First-principles data

- KAgPCl6 (C2): LDA (remark: doubtful: it relaxed to a cell whose proportions differ from the given one's by over 8%) calculated band gap Eg 0.00 eV
- Ag2HgPbSe2Te2 (Fmm2): LDA calculated band gap Eg 0.00 eV
- BaCuZn2Ga (Imm2): HSE06 calculated band gap Eg 0.00 eV
- SrCuAgPbSSe₃ (#1): r2SCAN calculated band gap Eg 0.18 eV
- FeCo4Al3 (P4/mmm): HSE12s calculated band gap Eg 0.00 eV
- LiFeF₆ (#148), +5.4% shear strain between [0001] and [11-20]: PBEsol0 calculated band gap Eg 4.84 eV
- AlZrZn₂ (#123): PBEsol calculated band gap Eg 0.00 eV
- Ta₂NbV₂ (#38): LDA calculated band gap Eg 0.00 eV
- InGaScP3 (P63mc): GAM calculated band gap Eg 1.29 eV
- Al₂PSb (#156), +1.5% uniaxial strain along [11-20]: LDA (remark: doubtful: the gap is so narrow that the bands may be crossed or inverted) calculated band gap Eg 0.08 eV
- MgGeO₃ ilmenite: DD-RSH-CAM calculated band gap Eg 7.90 eV [measured: MgGeO3 (Pbca): optical gap 5.68 eV (polycrystal, 295 K, diffuse reflectance)]
- MgBiAsO₄ (#8): LC-ωPBE calculated band gap Eg 8.57 eV
- MoMn₂Si (#225): BLYP calculated band gap Eg 0.00 eV
- Ag₂HgSnS₃Se (#8): HSE06 calculated band gap Eg 0.83 eV
- Zn₂GeSiSb₃As (#1): PBEsol (remark: doubtful: the gap is so narrow that the bands may be crossed or inverted) calculated band gap Eg 0.04 eV
- Sr₂Fe₂OS₂F₂ (#139): HSE12 (remark: doubtful) calculated band gap Eg 2.54 eV
- chalcopyrite AgInTe₂: r2SCANh calculated band gap Eg 1.08 eV [measured: band gap 0.95 eV (300 K, thermal gap)]
- Ta2NbAsB2 (Amm2): HSE12s calculated band gap Eg 0.00 eV
- TaMo (#65): PBEsol+DMFT calculated band gap Eg 0.00 eV
- GaSbO₄ (#14): HSE06 calculated band gap Eg 3.20 eV
- ScPdCuGe₂ (#119), -3.6% biaxial strain in the (001) plane, other dimensions held: r2SCAN calculated band gap Eg 0.00 eV
- TaTiN₂ (#189): HSE06 calculated band gap Eg 0.00 eV
- MgZnGa (#216): HSE06 calculated band gap Eg 0.00 eV
- Al₂CS (#115), at 1.5 GPa: r2SCAN calculated band gap Eg 0.79 eV
- RbBeBr3 (Cmc21): HSE06 calculated band gap Eg 5.56 eV
- CsH2I (Pmmn): MS2 calculated band gap Eg 4.84 eV
- TaCu₃ (#194): LDA calculated band gap Eg 0.00 eV
- InAl₃P₂Bi₂ (#38): HSE06 calculated band gap Eg 0.41 eV
- PdAuSn₄ (#123): HISS+SOC calculated band gap Eg 0.00 eV
- PtPdCoNi (#74): PBEsol+DMFT calculated band gap Eg 0.00 eV
- BaHfV₂O₈ (#164): BEEF-vdW calculated band gap Eg 3.00 eV
- Fe₇Co (#229): PBEsol calculated band gap Eg 0.00 eV